Relaxed structures from a DFT study of P on La's site in LaAlO3 (R-3c)

They can include metastable forms and reference structures, such as a clean host or a free molecule. Learned potentials proposed many of the starting structures, and made any amorphous part.

A periodic cell (Al16La15O48P), relaxed in HSE06:
80
Lattice="-5.3688 3.0997 8.7405 -5.3688 -3.0997 -8.7405 0 -6.1993 8.7405" pbc="T T T"
P -5.673 -2.612 -6.15
Al -5.376 -6.149 -4.377
Al -2.72 -1.577 -4.388
O -5.226 -4.72 -3.184
O -6.807 -2.39 -3.186
O -4.002 -2.196 -3.152
Al -5.372 -3.115 -2.243
La -5.342 -6.16 -1.149
O -6.689 -4.027 -1.118
La -8.006 -1.584 -1.092
La -2.739 -1.592 -1.132
O -4.008 -3.808 -1.04
O -5.483 -1.6 -1.034
Al -10.664 -0.045 -0.081
Al -5.359 -0.017 -0.011
O -9.341 -0.918 0.933
O -2.429 -2.964 0.994
O -3.938 -0.783 1.047
O -6.703 -5.64 1.056
O -7.848 -3.122 1.095
La -5.385 -3.069 1.061
O -4.039 -5.238 1.188
O -6.658 -0.702 1.167
O -5.083 -7.882 1.285
O -1.235 -0.383 1.512
Al -5.291 -6.109 2.195
Al -8.09 -1.529 2.203
Al -2.718 -1.574 2.285
O -6.611 -7.51 3.048
O -4.099 -2.568 3.101
O -9.378 -2.492 3.195
La -8.106 -4.599 3.298
La -2.633 -4.642 3.31
O -8.053 0.006 3.265
La -5.427 -0.043 3.33
O -3.973 -6.767 3.362
O -5.677 -4.769 3.372
O -1.446 -2.404 3.368
O -6.729 -2.265 3.36
O -2.998 -0.152 3.48
Al -5.383 -3.122 4.377
Al -2.718 1.455 4.418
O -7.8 -6.158 5.302
O -9.377 -3.954 5.412
O -4.021 -3.995 5.377
La -8.131 -1.5 5.386
O -5.113 -1.516 5.409
O -6.723 0.675 5.431
La -5.339 -6.251 5.466
O -2.471 -6.198 5.485
La -2.61 -1.559 5.464
O -1.315 -3.807 5.596
O -6.707 -3.692 5.602
O -4.093 1.011 5.626
Al -8.038 -4.652 6.544
Al -2.681 -4.66 6.562
Al -5.382 -0.006 6.574
O -9.41 -5.581 7.508
O -6.71 -0.973 7.518
O -4.034 -5.542 7.561
La -5.413 -3.066 7.599
O -6.725 -5.402 7.684
O -2.897 -3.123 7.671
O -4.023 -0.664 7.726
O -1.332 -5.326 7.836
O -8.245 -3.18 7.753
O -5.671 1.493 7.789
Al -2.682 -1.559 8.749
Al -8.038 -1.545 8.733
La -2.841 -4.591 9.742
O -5.275 -4.607 9.766
O -6.725 -2.373 9.818
La -7.924 -4.691 9.873
O -4.032 -2.21 9.909
La -5.338 0.008 9.877
Al -5.36 -3.092 10.932
O -6.662 -3.976 11.968
O -3.939 -3.837 12.008
O -5.485 -1.6 12.079
La -5.382 -3.09 14.161

A periodic cell (Al16La15O48P, charge +2), relaxed in DD-RSH-CAM with forces of up to 0.14 eV/Å left:
80
Lattice="-5.3688 3.0997 8.7405 -5.3688 -3.0997 -8.7405 0 -6.1993 8.7405" pbc="T T T"
Al -5.379 -3.095 -8.679
O -5.847 -2.03 -5.314
P -4.812 -2.828 -4.607
O -5.229 -4.113 -3.833
O -4.277 -1.99 -3.379
O -6.978 -2.379 -2.981
Al -5.522 -3.04 -2.02
O -3.982 -3.816 -1.358
La -5.344 -6.266 -1.081
O -6.599 -4.182 -1.123
La -2.662 -1.532 -1.059
La -8.134 -1.522 -1.044
O -5.506 -1.623 -0.907
Al -2.7 -4.627 -0.032
O -5.142 -7.631 0.914
O -2.653 -3.011 0.921
O -4.144 -5.153 1.018
O -7.829 -3.1 0.982
O -9.428 -0.928 0.974
O -1.487 -0.651 1.001
La -5.353 -3.04 1.147
O -4.122 -0.784 1.179
O -6.823 -5.669 1.284
O -6.839 -0.557 1.26
Al -5.186 -6.179 2.08
Al -8.158 -1.653 2.108
Al -2.634 -1.515 2.196
O -3.731 -6.715 3.117
O -9.372 -2.625 3.098
O -1.348 -2.471 3.133
La -8.091 -4.671 3.212
La -2.657 -4.559 3.236
O -4.055 -2.521 3.207
O -6.754 -2.209 3.298
La -5.315 -0.05 3.273
O -5.56 -4.818 3.377
O -8.811 0 3.443
O -2.89 -0.142 3.459
Al -2.577 -7.532 4.33
Al -5.385 -3.096 4.383
Al -2.784 1.409 4.49
O -7.889 -6.147 5.265
O -2.486 -6.068 5.373
O -5.281 -1.492 5.389
O -6.958 0.668 5.441
La -5.417 -6.019 5.539
O -4.071 -3.905 5.497
O -9.448 -3.757 5.493
O -6.726 -3.751 5.532
O -1.331 -3.566 5.514
La -7.968 -1.634 5.51
La -2.72 -1.565 5.472
O -4.239 0.985 5.469
Al -8.049 -4.632 6.547
Al -5.407 0.007 6.543
Al -2.671 -4.614 6.564
O -9.343 -5.568 7.516
O -3.972 -5.609 7.586
O -6.669 -5.41 7.609
O -1.267 -5.336 7.591
O -6.66 -0.938 7.597
O -3.95 -0.707 7.573
O -8.144 -3.149 7.722
La -5.34 -3.063 7.7
O -5.554 1.506 7.66
O -2.84 -3.177 7.755
Al -2.696 -1.584 8.741
Al -5.38 -6.182 8.772
O -5.238 -4.558 9.705
La -2.671 -4.724 9.799
La -8.042 -4.643 9.8
La -5.435 0.065 9.792
O -6.814 -2.359 9.904
O -4.132 -2.116 9.852
Al -5.351 -3.115 10.899
O -3.724 -3.886 11.872
O -6.548 -4.163 11.959
O -5.456 -1.74 12.168
Al -5.375 -0.052 12.95
La -5.357 -3.048 14.263

A periodic cell (Al16La15O48P, charge +1, net moment 1 μB), relaxed in DD-RSH-CAM:
80
Lattice="-5.3688 3.0997 8.7405 -5.3688 -3.0997 -8.7405 0 -6.1993 8.7405" pbc="T T T"
Al -5.374 -3.112 -8.68
P -4.683 -3.069 -4.626
Al -7.995 -1.583 -4.386
O -5.131 -4.297 -3.793
O -4.284 -2.099 -3.456
O -6.843 -2.346 -3.093
Al -5.496 -3.038 -2.015
O -3.978 -3.828 -1.331
O -6.622 -4.171 -1.213
La -8.118 -1.52 -1.086
La -5.374 -6.276 -1.041
La -2.652 -1.509 -1.029
O -5.494 -1.635 -0.916
Al -2.693 -4.656 -0.004
O -7.816 -3.061 0.928
O -2.67 -3.045 0.944
O -5.259 -7.683 0.986
O -9.404 -0.912 0.987
O -1.459 -0.703 1
O -4.124 -5.254 1.064
O -6.789 -5.502 1.15
La -5.344 -3.112 1.168
O -4.094 -0.782 1.156
O -6.815 -0.545 1.266
Al -8.119 -1.672 2.105
Al -5.358 -6.258 2.21
Al -2.627 -1.53 2.192
O -9.363 -2.692 3.064
O -3.847 -6.84 3.197
La -8.055 -4.734 3.217
La -2.7 -4.585 3.233
O -1.346 -2.485 3.152
O -4.006 -2.441 3.226
O -6.64 -7.021 3.327
O -5.459 -4.658 3.334
O -6.732 -2.23 3.291
La -5.272 -0.02 3.252
O -2.794 -0.085 3.376
O -8.658 -0.167 3.468
Al -2.576 -7.544 4.352
Al -5.354 -3.084 4.366
O -8.023 -6.112 5.388
La -5.479 -6.057 5.44
O -2.501 -6.077 5.361
O -5.289 -1.493 5.384
La -2.705 -1.53 5.431
O -4.052 -3.887 5.489
O -9.44 -3.77 5.509
O -6.706 -3.786 5.53
O -1.331 -3.568 5.542
O -6.929 0.686 5.461
O -4.139 0.929 5.452
La -7.888 -1.689 5.571
Al -5.368 -0.003 6.542
Al -8.068 -4.649 6.572
Al -2.676 -4.626 6.565
O -3.995 -5.624 7.547
O -9.374 -5.535 7.593
O -6.685 -5.434 7.615
O -1.285 -5.378 7.593
O -6.64 -0.949 7.613
O -3.939 -0.732 7.567
O -5.501 1.495 7.649
O -8.132 -3.155 7.724
La -5.3 -3.114 7.712
O -2.829 -3.199 7.774
Al -2.677 -1.576 8.729
Al -5.373 -6.186 8.762
O -5.229 -4.559 9.695
La -8.09 -4.644 9.816
La -5.412 0.047 9.81
La -2.594 -4.699 9.906
O -6.806 -2.363 9.917
O -4.118 -2.108 9.873
Al -5.363 -3.127 10.915
O -6.629 -4.186 11.915
O -3.928 -3.878 11.916
O -5.508 -1.755 12.193
Al -5.366 -0.088 12.972
La -5.303 -3.093 14.249

A periodic cell (Al16La15O48P), relaxed in DD-RSH-CAM with forces of up to 0.18 eV/Å left:
80
Lattice="-5.3688 3.0997 8.7405 -5.3688 -3.0997 -8.7405 0 -6.1993 8.7405" pbc="T T T"
P -5.679 -2.601 -6.163
Al -5.375 -6.148 -4.378
Al -2.721 -1.577 -4.388
O -5.232 -4.722 -3.182
O -6.803 -2.385 -3.184
O -3.994 -2.207 -3.151
Al -5.372 -3.114 -2.245
La -5.34 -6.157 -1.152
O -6.698 -4.018 -1.12
La -8.006 -1.584 -1.094
La -2.738 -1.592 -1.132
O -4.014 -3.814 -1.035
O -5.478 -1.598 -1.035
Al -10.659 -0.046 -0.087
Al -5.361 -0.017 -0.012
O -9.334 -0.913 0.931
O -2.435 -2.959 1
O -6.691 -5.628 1.053
O -7.856 -3.121 1.094
La -5.387 -3.069 1.061
O -3.94 -0.778 1.054
O -4.031 -5.248 1.189
O -6.657 -0.705 1.164
O -5.084 -7.882 1.288
O -1.234 -0.372 1.515
Al -5.285 -6.101 2.195
Al -8.091 -1.529 2.204
Al -2.724 -1.575 2.293
O -6.616 -7.515 3.036
O -4.105 -2.559 3.106
O -9.378 -2.489 3.199
La -8.105 -4.596 3.302
La -2.632 -4.644 3.308
O -8.042 0.003 3.268
La -5.431 -0.044 3.332
O -3.973 -6.768 3.363
O -5.67 -4.77 3.371
O -1.449 -2.41 3.371
O -6.73 -2.275 3.357
O -2.999 -0.158 3.488
Al -5.384 -3.123 4.377
Al -2.722 1.448 4.42
O -7.807 -6.164 5.301
O -9.375 -3.952 5.414
O -4.022 -3.99 5.379
La -8.128 -1.5 5.384
O -5.127 -1.521 5.415
O -6.717 0.687 5.432
La -5.338 -6.257 5.461
O -2.481 -6.197 5.483
La -2.612 -1.559 5.466
O -1.315 -3.812 5.593
O -6.701 -3.707 5.6
O -4.09 0.998 5.627
Al -8.039 -4.651 6.543
Al -2.682 -4.661 6.558
Al -5.384 -0.006 6.574
O -9.411 -5.572 7.511
O -6.715 -0.962 7.522
O -4.035 -5.538 7.563
La -5.412 -3.062 7.599
O -6.728 -5.406 7.681
O -8.232 -3.177 7.749
O -2.886 -3.125 7.673
O -4.033 -0.674 7.729
O -1.328 -5.33 7.83
O -5.662 1.494 7.79
Al -2.684 -1.556 8.748
Al -8.038 -1.544 8.733
La -2.838 -4.592 9.739
O -5.282 -4.606 9.766
O -6.718 -2.364 9.814
La -7.926 -4.69 9.874
O -4.023 -2.218 9.915
La -5.338 0.008 9.878
Al -5.362 -3.09 10.933
O -6.669 -3.969 11.963
O -3.948 -3.848 12.011
O -5.479 -1.599 12.078
La -5.385 -3.093 14.158
